Compound  Space group  System  experimental value  Theory  Result
Y3Ni2Cu4  C2/m  -  -  r²SCAN  width of hyperbolic range 0.00 eV; mean interband ε2 from 800 to 2500 nm 39
ScFe2BP  I4mm  -  -  r²SCAN  resistivity times mean free path along worst axis 16.9 ×10⁻¹⁶ Ω m²; spin polarisation of current 52 %
ordered Sr0.5Ca0.5Au  P4/mmm  -  -  r²SCAN  formation energy -0.79 eV/atom
CoNiCu2  R3m  -  -  r²SCAN  mean Bader charge (Co) 0.10 e; mean Bader charge (Ni) -0.08 e; mean Bader charge (Cu) -0.01 e
Ca2NpIr3  R-3m  -  -  r²SCAN  mean interband ε2 from 800 to 2500 nm 30
Sr2Mg3ZnSn4  P-4m2  -  -  r²SCAN  interband ε2 (3 eV) 21; interband ε2 (5 eV) 4.6
ScHfNiSi2  C2/m  -  -  r²SCAN  bulk modulus 150 GPa
ZrOsGe  P-62m  -  -  r²SCAN  mean Bader charge (Zr) 1.67 e; mean Bader charge (Os) -1.04 e; mean Bader charge (Ge) -0.63 e
W5As4  I4/m  -  -  r²SCAN  interband ε2 (3 eV) 13; interband ε2 (5 eV) 14
SrLaON  P4/mmm  -  -  r²SCAN  electrons per atom (filled shells, N 2p) 4.2; band centre from the valence band top (filled shells, N 2p) -1.39 eV
NaFe3O5  Pnnm  -  -  r²SCAN+U  formation energy -1.73 eV/atom
KNaZnO2  C2/c  -  -  r²SCAN shifted to the HSE06 gap  refractive index at long wavelengths 1.72; electronic permittivity 2.96; refractive index at 589 nm 1.76; birefringence at long wavelengths 0.067; birefringence at 589 nm 0.070; Abbe number 22
TiW2Se2S4  P3m1  -  -  r²SCAN+rVV10  absorption of a small sphere in water (400 to 700 nm) 4.3 μm²/μm³; absorption of a small sphere in water (700 to 1350 nm) 2.3 μm²/μm³
Tl2AgU2S6  C2/m  -  -  r²SCAN+rVV10  nearest neighbours (U–S) 2.65 Å; nearest neighbours (Ag–S) 2.69 Å; nearest neighbours (Tl–S) 3.14 Å
RbNaPtF6  P312  -  -  r²SCAN shifted to the HSE06 gap  refractive index at 589 nm (across c) 1.49; refractive index at 589 nm (along c) 1.48
Y2Ti2GeSi  P4mm  -  -  r²SCAN  electrons per atom (filled shells, Y 4d) 2.1; band centre from the Fermi level (filled shells, Y 4d) -1.73 eV; electrons per atom (filled shells, Ti 3d) 2.9; band centre from the Fermi level (filled shells, Ti 3d) -1.32 eV; electrons per atom (filled shells, Ge 4s) 1.4; band centre from the Fermi level (filled shells, Ge 4s) -8.56 eV
BiInSe2  R-3m  -  -  HSE06  calculated band gap 0.00 eV
MoSe2  P-6m2  -  MoSe2 (P63/mmc): hole mass 0.6 m_e (monolayer, 80 K, micro-ARPES)  r²SCAN+rVV10  electron density of states mass 2.2 m_e; effective density of conduction states at 300 K 8e+19 per cm³; distance to the next conduction band 0.10 eV; hole mass 1.2 m_e; hole density of states mass 1.1 m_e; effective density of valence states at 300 K 2.9e+19 per cm³
La4SnP2  Cmcm  recoil-free γ-ray resonance absorption by tin-119  -  r²SCAN+rVV10  isomer shift against CaSnO3 or SnO2 (Sn) 1.93 mm/s; quadrupole splitting (Sn) 0.70 mm/s; field gradient Vzz (Sn) -8.36 ×10²¹ V/m²; field gradient's asymmetry (Sn) 0.25
La2Pd3InSi4  P-4m2  -  -  r²SCAN  absorption of a small sphere in water (400 to 700 nm) 15 μm²/μm³; absorption of a small sphere in water (700 to 1350 nm) 7.2 μm²/μm³
CoNiIr  Cmcm  -  -  r²SCAN  volume 12.1 Å³/atom
Na3TaF8  C2/c  -  -  r²SCAN  energy above hull 0.0 meV/atom; cohesive energy 4.86 eV/atom; density 4.57 g/cm³; formation energy with spin-orbit coupling -3.341 eV/atom
Sr3In2Ga2  C2/m  -  -  r²SCAN  bulk modulus 36 GPa
Nb12Ga3Si  Pmmm  -  -  r²SCAN  permittivity at 633 nm (ε1) 1.4; permittivity at 633 nm (ε2) 27